Calculations on Ti2Na2As2O (I4/mmm, tetragonal) with r2SCAN0 yield a magnetization M of 0.29 μB/atom.
In the lab, BiSBr (Pnma) shows a smallest direct gap of 2.03 eV (film, photothermal deflection spectroscopy). With OFR2, we obtain for demicheleite-(Br) (BiSBr) (Pnma) a calculated direct band gap of 2.11 eV.
Experiment gives AgInO2 (R-3m) a band gap of 1.9 eV (α, delafossite). With optB88-vdW, we obtain for delafossite AgInO2 (R-3m) a calculated energy gap of 0.29 eV.
Calculations on Na2Ti3O7 (P21/m) with PBE+D3 (remark: the highest of several in any direction) yield a LO phonon frequency at Γ of 935 1/cm.
As measured, Mg7Si4O14(OH)2 (Pmma) has a volume of 9.28 Å³/atom (diffraction). With vdW-DF2, we obtain for Mg7Si4O14(OH)2 (C2) a volume per atom of 9.8 Å³/atom.
In the lab, Pb4V2O4(Se2O5)(SeO3)4 (Fdd2) shows a volume of 15.07 Å³/atom (296 K, diffraction). Calculations on Pb4V2O4(Se2O5)(SeO3)4 (Fdd2) with B3LYP yield a volume per atom of 17.0 Å³/atom.
Experiment gives ZnYCsSe3 (Cmcm) a band gap of 2.29 eV (orthorhombic, single crystal, (001) face). Calculations on ZnYCsSe3 (Cmcm, orthorhombic) with r2SCANh yield a calculated energy gap of 3.22 eV.
Experiment gives Ru (P63/mmc) a bulk modulus of 320.8 GPa (300 K). Calculations on hexagonal close-packed Ru with PBEsol, Reuss's bound at 300 K, on the crystal relaxed again in that yield an incompressibility of 337 GPa.